DFT results

[r²SCAN] Sc₂HfZn₃ in P4/mmm: cell volume per atom = 18.2 Å³ per atom
[r²SCAN] V₈MoCr₂ in C2/m: cell volume per atom = 13.2 Å³ per atom
[r²SCAN] Rh₂TaGe in I4/mmm: cell volume per atom = 14.7 Å³ per atom
[r²SCAN] RhOsO₄ in Cmmm: cell volume per atom = 10.6 Å³ per atom
[r2SCAN+U] ZnNiFe₄O₈ in R3m: cell volume per atom = 10.6 Å³ per atom
[r²SCAN] Na₂UO₄ in Pbca: cell volume per atom = 14.3 Å³ per atom [experimental value: Na2UO4 (Pccn): volume = 14.49 Å³/atom (diffraction)]
[r2SCAN+rVV10] Ca₃SnCl₈ in R3̄m: cell volume per atom = 27.7 Å³ per atom
[r2SCAN+U] Ce₅C₂Br₉ in Pnma: cell volume per atom = 29.2 Å³ per atom [experimental value: volume = 28.31 Å³/atom (293 K, diffraction)]